trigonal AuCu₂Sn₃ (space group P3̄m1) was studied in DFT-r2SCAN, where its a-axis length equals 4.212 Å and its unit-cell edge length c equals 15.61 Å. Within DFT-r2SCAN, the point defect Al_Pt (site 2 of 3) in orthorhombic Y₂Pt₄NiGa₃ (space group C222) (1 in 12) is found to have an a-axis length of 5.683 Å, a lattice parameter b of 5.713 Å, a unit-cell edge length c of 10.97 Å, a doped-site bond distance d_avg, averaged over the 8 nearest neighbours of 2.678 Å and a relative change in volume per atom of 0.141 %. Within DFT-PBEsol, tetragonal Ag₅SF₄ (space group I4/m) is found to have an a-axis length of 7.807 Å, a unit-cell edge length c of 4.862 Å, a crystallographic density D_x of 7.255 g/cm³, an average nearest-neighbor distance of 2.264 Å and a shortest nearest-neighbor distance of 2.225 Å. rhombohedral AgAl₇ (space group R3̄m) was studied in DFT-r2SCAN, where its a-axis length equals 2.848 Å, its unit-cell edge length c equals 54.97 Å, its crystallographic density D_x equals 3.829 g/cm³, its average nearest-neighbor distance equals 2.818 Å and its shortest nearest-neighbor distance equals 2.817 Å. monoclinic Y₄AsP₂ (space group P2₁/m) was studied in DFT-r2SCAN, where its a-axis length equals 3.991 Å, its lattice parameter b equals 13.26 Å and its unit-cell edge length c equals 6.818 Å. The point defect Fe_Al (next to 6 Al and 6 Co) in hexagonal Co₂Al₅ (space group P6₃/mmc) (1 in 20) was studied in DFT-r2SCAN, where its a-axis length equals 7.592 Å, its unit-cell edge length c equals 7.525 Å, its doped-site bond distance d_avg, averaged over the 12 nearest neighbours equals 2.528 Å and its relative change in volume per atom equals -0.474 %. Within DFT-r2SCAN, Ba substituting for Sr (site 2 of 2) in Sr3Ti2RuO9 (space group P-3m1) (1 in 6) is found to have an a-axis length of 5.551 Å, a unit-cell edge length c of 6.806 Å, a doped-site bond distance d_avg, averaged over the 12 nearest neighbours of 2.799 Å and a relative change in volume per atom of 1.104 %. Within DFT-r2SCAN, hexagonal CeNi₂Al₃ (space group P6/mmm) is found to have an a-axis length of 5.251 Å and a unit-cell edge length c of 4.022 Å. Measurements on it find a = 5.329, c = 4.052 Å (polycrystal, powder X-ray diffraction). The point defect N_S in rhombohedral KScS₂ (space group R3̄m) (12.5% N) was studied in DFT-r2SCAN, where its a-axis length equals 3.747 Å, its unit-cell edge length c equals 21.89 Å, its doped-site bond distance d_avg, averaged over the 3 nearest neighbours equals 2.086 Å and its relative change in volume per atom equals -3.536 %. Cd substituting for In in Ag2In2S3Se (space group C2) (1 in 12) was studied in DFT-r2SCAN, where its a-axis length equals 12.92 Å, its lattice parameter b equals 5.895 Å, its unit-cell edge length c equals 5.999 Å, its doped-site bond distance d_avg, averaged over the 4 nearest neighbours equals 2.558 Å and its relative change in volume per atom equals -0.250 %. Te substituting for I in a sheet of LaPtI (1 in 8) was studied in DFT-r2SCAN, where its a-axis length equals 4.483 Å, its distance between the outermost atomic planes equals 8.057 Å, its doped-site bond distance d_avg, averaged over the 3 nearest neighbours equals 3.161 Å and its relative change in area per atom equals 2.830 %. Within DFT-r2SCAN, the point defect Cr_Ta in cubic Ta₃Sn (space group Pm3̄n) (1 in 24) is found to have an a-axis length of 5.275 Å, a doped-site bond distance d_avg, averaged over the 14 nearest neighbours of 3.044 Å and a relative change in volume per atom of -1.029 %. The point defect Zn_Ga in tetragonal ordered Zr₂Ga₀.₅Al₀.₅ (space group P4/mcc) (1 in 4) was studied in DFT-r2SCAN, where its a-axis length equals 6.768 Å, its unit-cell edge length c equals 5.414 Å, its doped-site bond distance d_avg, averaged over the 10 nearest neighbours equals 2.853 Å and its relative change in volume per atom equals -0.093 %. HfNiP (space group P-6m2) was studied in DFT-r2SCAN, where its a-axis length equals 3.721 Å and its unit-cell edge length c equals 3.587 Å. Within DFT-PBEsol, the point defect Sb_Se (site 2 of 2) in monoclinic Ge₆S₃Se₂Te (space group Cm) (1 in 6) is found to have an a-axis length of 12.84 Å, a lattice parameter b of 3.894 Å, a unit-cell edge length c of 11.26 Å, a doped-site bond distance d_avg, averaged over the 6 nearest neighbours of 2.845 Å and a relative change in volume per atom of 1.222 %. The point defect Ge_Bi in rhombohedral La₃BiO (space group R3̄m) (1 in 7) was studied in DFT-r2SCAN, where its a-axis length equals 7.155 Å, its unit-cell edge length c equals 8.750 Å, its doped-site bond distance d_avg, averaged over the 12 nearest neighbours equals 3.496 Å and its relative change in volume per atom equals -0.887 %. Within DFT-r2SCAN, trigonal RuRhCoAl₃ (space group P3m1) is found to have an a-axis length of 4.145 Å, a unit-cell edge length c of 5.084 Å, a crystallographic density D_x of 7.548 g/cm³, an average nearest-neighbor distance of 2.506 Å and a shortest nearest-neighbor distance of 2.493 Å. S substituting for O (site 2 of 3) in CaMg3C4O12 (space group R32) (1 in 24) was studied in DFT-HSE06, where its a-axis length equals 9.630 Å, its unit-cell edge length c equals 7.980 Å, its average distance from the dopant site to its nearest neighbor equals 1.686 Å and its relative change in volume per atom equals 4.333 %. Within DFT-HSE06, Cd substituting for Tl in Tl3TaS3Se (space group R3m) (1 in 12) is found to have an a-axis length of 10.97 Å, a unit-cell edge length c of 6.987 Å and a relative change in volume per atom of -1.397 %. tetragonal ScAuAg (space group P4/nmm) was studied in DFT-r2SCAN, where its a-axis length equals 3.548 Å, its unit-cell edge length c equals 8.818 Å, its crystallographic density D_x equals 10.47 g/cm³, its average nearest-neighbor distance equals 2.839 Å and its shortest nearest-neighbor distance equals 2.827 Å. orthorhombic TaVNi₆ (space group Pmm2) was studied in DFT-r2SCAN, where its a-axis length equals 4.141 Å, its lattice parameter b equals 5.013 Å, its unit-cell edge length c equals 4.425 Å, its crystallographic density D_x equals 10.56 g/cm³, its average nearest-neighbor distance equals 2.460 Å and its mean separation ⟨d⟩ between tantalum and its 12 closest neighbors equals 2.557 Å. Within r²SCAN+D3(BJ), Zn substituting for As in AsSBr (space group P21/m) (1 in 8) is found to have an a-axis length of 6.202 Å, a lattice parameter b of 3.660 Å, a unit-cell edge length c of 6.554 Å, a doped-site bond distance d_avg, averaged over the 6 nearest neighbours of 2.580 Å and a relative change in volume per atom of -2.907 %. Ni2CuAgInSn (space group Amm2) was studied in DFT-r2SCAN, where its a-axis length equals 4.200 Å, its lattice parameter b equals 5.460 Å, its unit-cell edge length c equals 9.069 Å, its crystallographic density D_x equals 8.341 g/cm³, its average nearest-neighbor distance equals 2.534 Å and its mean separation ⟨d⟩ between indium and its 6 closest neighbors equals 2.676 Å. F substituting for O in CdZn3O4 (space group P-43m) (1 in 16) was studied in DFT-r2SCAN, where its a-axis length equals 4.716 Å, its doped-site bond distance d_avg, averaged over the 4 nearest neighbours equals 2.231 Å and its relative change in volume per atom equals 1.585 %. tetragonal CdSnZn₂Te₄ (space group I4̄) was studied in DFT-r2SCAN, where its a-axis length equals 6.607 Å and its unit-cell edge length c equals 12.47 Å. The point defect Bi_Sn in α-tin(II) selenide (space group Pnma) (1 in 16) was studied in r²SCAN+rVV10, where its a-axis length equals 11.62 Å, its lattice parameter b equals 4.100 Å, its unit-cell edge length c equals 4.535 Å, its doped-site bond distance d_avg, averaged over the 3 nearest neighbours equals 2.800 Å and its relative change in volume per atom equals -0.544 %. Nb substituting for Ge in thortveitite-type Sc2Ge2O7 (space group C2/m) (1 in 6) was studied in DFT-HSE06, where its a-axis length equals 6.513 Å, its lattice parameter b equals 8.793 Å, its unit-cell edge length c equals 4.987 Å, its doped-site bond distance d_avg, averaged over the 4 nearest neighbours equals 1.914 Å and its relative change in volume per atom equals 1.885 %. Ta substituting for Mg in karrooite (MgTi2O5) (space group Cmcm) (1 in 6) was studied in DFT-PBEsol, where its a-axis length equals 3.764 Å, its lattice parameter b equals 9.718 Å, its unit-cell edge length c equals 10.03 Å, its doped-site bond distance d_avg, averaged over the 6 nearest neighbours equals 1.993 Å and its relative change in volume per atom equals 1.476 %. The point defect Zn_Al in rhombohedral Nb₃Mo₃PtAl (space group R3) (1 in 4) was studied in DFT-r2SCAN, where its a-axis length equals 7.182 Å, its unit-cell edge length c equals 8.736 Å, its doped-site bond distance d_avg, averaged over the 12 nearest neighbours equals 2.833 Å and its relative change in volume per atom equals -0.173 %. hexagonal CaAlAsO (space group P6₃mc) was studied in DFT-HSE06, where its a-axis length equals 3.898 Å, its unit-cell edge length c equals 11.33 Å, its crystallographic density D_x equals 3.519 g/cm³, its average nearest-neighbor distance equals 2.076 Å and its shortest nearest-neighbor distance equals 1.749 Å. Hg7Se2Te5 (space group P1) was studied in DFT-r2SCAN, where its a-axis length equals 4.573 Å, its lattice parameter b equals 7.919 Å and its unit-cell edge length c equals 13.68 Å. Within DFT-r2SCAN, orthorhombic BaMg₂O₃ (space group Immm) is found to have an a-axis length of 3.592 Å, a lattice parameter b of 4.175 Å and a unit-cell edge length c of 10.58 Å.